DFT results

Measurements on ZnGeN2 (Pna21) find a band gap of 3.42 eV (powder). With PBE, we obtain for orthorhombic ZnGeN2 (Pna21) a calculated band gap of 1.68 eV.
With PBE, we obtain for K3Cl2Br (P-3m1) a static permittivity of 10.1.
Calculations on cobalt blue (CoAl2O4) ((001)-plane biaxial strain: +3.6%, cell clamped out of plane) with rigid-ion Morse (force field) yield an energy relative to the unstrained cell of 30.72 meV/atom and a mean in-plane stress, positive in tension of 13.36 GPa.
Calculations on Sr2FeMnO6 (Fm-3m) with PBEsol yield a density of states within about 0.2 eV of the Fermi level of 0.307 states/eV per atom, a spin polarisation near the Fermi level of 46.89 % and a largest spin moment on one atom of 2.749 μB.
Measurements on In2Ge2O7 (C2/m) at ambient pressure find a band gap of 4.43 eV. With HSE06@PBE, we obtain for thortveitite-type In2Ge2O7 (C2/m) (at 2.5 GPa) a calculated band gap of 3.60 eV.
With PBEsol, we obtain for HfTi2NbN4 (P4mm) a lattice constant a of 3.068 Å, a lattice constant c of 8.667 Å, a density of 8.614 g/cm³, a mean distance to the nearest neighbour of 2.105 Å, a shortest distance from Ti to its first shell of neighbours of 2.026 Å and a longest distance from Ti to its first shell of neighbours of 2.208 Å.
Experiment gives Mg0.5Zn0.5O (alloy, P63mc) a band gap of 4.5 eV (film). With PBE0@PBE, we obtain for ordered Mg0.5Zn0.5O (Pmm2) a calculated smallest direct gap of 4.816 eV.
Calculations on Cu2GaBSe4 (I-4) with vdW-DF-cx (remark: doubtful: it includes the strain energy of another functional's geometry) yield an energy of formation of -0.27 eV per atom.
Calculations on LiYPCl (R3m) with LDA yield a hole mass (harmonic mean over directions) of 1.587 m_e.
Calculations on 2H-Si0.5Ge0.5 ([1-100] axis strained uniaxially by -1%) with r²SCAN yield an energy relative to the unstrained cell of 1.116 meV/atom and a uniaxial stress, positive in tension of -1.685 GPa.
With MACE-MPA-0 (machine-learned potential), we obtain for Zr4MoN5 (R-3m) a shear modulus (Hill average) of 100.5 GPa, a Young's modulus (Hill average) of 264.4 GPa, an elastic constant C11 of 375.5 GPa, an elastic constant C12 of 170.7 GPa, an elastic constant C13 of 184.1 GPa and an elastic constant C33 of 319.1 GPa.
Calculations on NbW6 (C2/m) (+3% equibiaxial strain in (001)) with LAK yield a density of states within about 0.2 eV of the Fermi level of 0.326 states/eV per atom.
Calculations on antifluorite rubidium sulfide (Fm-3m) with PBEsol yield a Poisson's ratio (Hill average) of 0.302, a longitudinal speed of sound in a polycrystal of 3.083 km/s, a transverse speed of sound in a polycrystal of 1.641 km/s and an elastic Debye temperature of 162.8 K.
With MACE-MPA-0 (machine-learned potential), we obtain for MgSnZn2O4 (P3m1) (remark: doubtful: the cell is unstable against strain in DFT) an elastic constant C11 of 135.4 GPa, an elastic constant C12 of 69.14 GPa, an elastic constant C13 of 50.84 GPa, an elastic constant C33 of 133.7 GPa and an elastic constant C44 of -39.25 GPa.
Calculations on TiSiC2 (Cm) with PET-OMat-S (machine-learned potential) (remark: without LO-TO splitting) yield a top optical phonon of 802 cm⁻¹.
Calculations on GeSi2N4 (Pm) (+0.8% equibiaxial strain in (001)) with GFN1-xTB (tight binding) yield a mean electron mass of 0.86 electron masses.